DFT results

crystal  space group  case  measured  theory  remark  calculated smallest valence-to-conduction band gap at the same k-point [eV]
Sn2BiSb3Te8  Pm  -  -  PBE0@PBE  doubtful: the step to a band edge, which was taken from another method's bands, may not hold here  1.008
orthorhombic perovskite CaZrO3 (100)  -  11.6 Å slab  -  DFT-LDA  -  3.888
SnSi2Ge3  Imm2  -  -  GGA-PBE  -  0.266
ordered Ge0.75Si0.25 (11-20)  R3m  6.0 Å thick hydrogen-passivated film  -  HSE06@PBE  -  2.111
GeSiO4  Cc  -  -  GGA-PBE  -  4.345
wolframite-type ScNbO4  -  -  band gap = 4.8 eV (monoclinic wolframite-type, powder, UV-vis diffuse reflectance)  HSE  -  5.204
pyrite-type SnO2  Pa-3  (001) surface, 5.2 Å film  bulk SnO2 (tetragonal, P42/mnm): band gap = 3.6 eV  GGA-PBEsol  -  0.897
SnGeBi4Se8  Cm  -  -  PBE+D3(BJ)  doubtful: the gap is so narrow that the bands may be crossed or inverted  0.177
PtGeSe (100)  Pca2_1  6.0 Å slab  -  GGA-PBEsol  -  1.256
CuPt-ordered GaP0.5As0.5  -  -  GaP0.5As0.5 (alloy, F-43m): smallest direct gap = 2.04 eV (polycrystal, 1e+17 carriers per cm³, 300 K, electroreflectance)  PBE+D3(BJ)  -  0.910
BN  F-43m  -  BN (hexagonal (h-BN), P63/mmc): smallest direct gap = 6.4 eV (film, 300 K, photocurrent spectroscopy)  GGA-PBEsol  -  8.664
PbSnSeTe (11-20)  R3m  4.4 Å slab  -  HSE06@PBE  -  1.609
ordered Cd0.5Zn0.5Te (110)  I-42d  11.1 Å slab  -  PW91  -  1.521
Sr2OS  R-3m  (11-20) surface, 4.0 Å film  -  GGA-PBE  -  2.346
α-quartz BeF2 (0001)  P3_121  7.0 Å slab  -  GGA-PBEsol  -  7.047
ordered Mg0.5Zn0.5O  R-3m  -  Mg0.5Zn0.5O (alloy, P63mc): band gap = 4.5 eV (film)  HSE06@PBE  -  4.539
Ca3BN3 (110)  P4/mmm  7.6 Å slab  -  GGA-PBE  -  0.871
vacancy-ordered double perovskite Cs2SnCl6  Fm-3m  -  band gap = 3.9 eV (vacancy-ordered double perovskite)  HSE06@PBE  -  4.029
LiGaS2  -  film, in (11-20) orientation,, ~8 Å thick, indexed on the ordered crystal's axes, outermost S replaced by Se  -  PBE0@PBE  -  3.772
InAl2P2As  Imm2  -  -  HSE06@PBE  -  1.881
AlBN2 (11-20)  P3m1  7.1 Å slab  -  HSE06@PBE  -  3.678
GeBi2SeTe3  R3m  -  -  GGA-PBE  -  0.321
InSbSTe2  R3m  two-dimensional (2D) nanosheet, layer number N = 1  -  LDA (VWN)  -  0.714
KAlTe2  I4/mcm  -  -  PBE+D3  -  1.744